Computed values

Task: estimate the DFT (PBEsol) result for BaMn2O3 in Immm.
Answer: atomic volume 13 Å^3/atom
In the lab, BaMn2O3 (Immm) shows a volume of 14.23 Å³/atom (diffraction).

Q: What does HSE06 hybrid DFT give for MgCdTi₂O₆ in R3?
A: The atomic volume is 11 Å^3/atom.

Q: What does r2SCAN meta-GGA give for Fe₃N in C222₁?
A: The atomic volume is 10 Å^3/atom.
In the lab, Fe3N (P6322) shows a volume of 10.58 Å³/atom (diffraction).

Q: What does r2SCAN meta-GGA give for MgRuSb in P4/nmm?
A: The atomic volume is 20 Å^3/atom.

Q: What does r2SCAN meta-GGA give for Lu₃TaO₇ in C222₁?
A: The atomic volume is 13 Å^3/atom.

Task: estimate the r2SCAN meta-GGA result for BaHf₄N₆ in P2₁/m.
Answer: atomic volume 15 Å^3/atom

Task: estimate the r2SCAN meta-GGA result for Ca₅Al₅Sn in P-6m2.
Answer: atomic volume 25 Å^3/atom

Task: estimate the r2SCAN meta-GGA result for Nb3GaC in Cmcm.
Answer: atomic volume 15 Å^3/atom

Q: What does DFT (PBEsol) give for Sr₃AuZr₄(AsO₄)₈ in P1?
A: The atomic volume is 15 Å^3/atom.

Task: estimate the r2SCAN meta-GGA result for La₅Ru₁₉P₁₂ in P-62m.
Answer: atomic volume 15 Å^3/atom

Task: estimate the r2SCAN meta-GGA result for ordered HfAs₀.₅P₀.₅ in P6₃/mmc.
Answer: atomic volume 19 Å^3/atom

Q: What does r2SCAN meta-GGA give for Ta₂NiRh₅ in Pbam?
A: The atomic volume is 14 Å^3/atom.

Q: What does HSEsol give for NaCaLuF6 in Imm2?
A: The atomic volume is 13 Å^3/atom.

Q: What does r2SCAN+rVV10 give for Ni₇B₃ in P6₃mc?
A: The atomic volume is 9 Å^3/atom.

Task: estimate the r2SCAN meta-GGA result for Tb₃GaO₆ in Cmc2₁.
Answer: atomic volume 13 Å^3/atom
As measured, it has a volume of 13.64 Å³/atom (diffraction).

Q: What does HSE06 hybrid DFT give for AlThSbO6 in P-31c?
A: The atomic volume is 12 Å^3/atom.

Q: What does r2SCAN+D4 give for ScGeSe₃ in Cmc2₁?
A: The atomic volume is 24 Å^3/atom.

Task: estimate the r2SCAN+U result for alpha-Cu3V2O8 in P-1.
Answer: atomic volume 12 Å^3/atom
As measured, it has a volume of 11.98 Å³/atom (diffraction).

Task: estimate the r2SCAN meta-GGA result for In₂TeO₆ in P321.
Answer: atomic volume 12 Å^3/atom

Q: What does revTPSS give for FeCoP in Pnma?
A: The atomic volume is 10 Å^3/atom.

Task: estimate the r2SCAN meta-GGA result for Er₃Ni₇Be₂ in R-3m.
Answer: atomic volume 13 Å^3/atom

Task: estimate the r2SCAN meta-GGA result for WMo8 in I4/mmm.
Answer: atomic volume 16 Å^3/atom

Q: What does r2SCAN meta-GGA give for NbAuAl₂ in P4/mmm?
A: The atomic volume is 16 Å^3/atom.

Task: estimate the r2SCAN meta-GGA result for half-Heusler TiIrSn.
Answer: atomic volume 20 Å^3/atom